{"compound": "WC-type ZrTe", "experiment": "a = 3.763, c = 3.862 Å (diffraction)", "method": "r²SCAN", "unit-cell parameter a [Å]": 3.808, "c [Å]": 3.867, "theoretical density [g/cm³]": 7.484, "average nearest-neighbor distance ⟨dNN⟩ [Å]": 2.928, "shortest center-to-vertex distance in the Te coordination polyhedron [Å]": 2.928, "maximum first-shell Te–neighbour separation r_max [Å]": 2.928}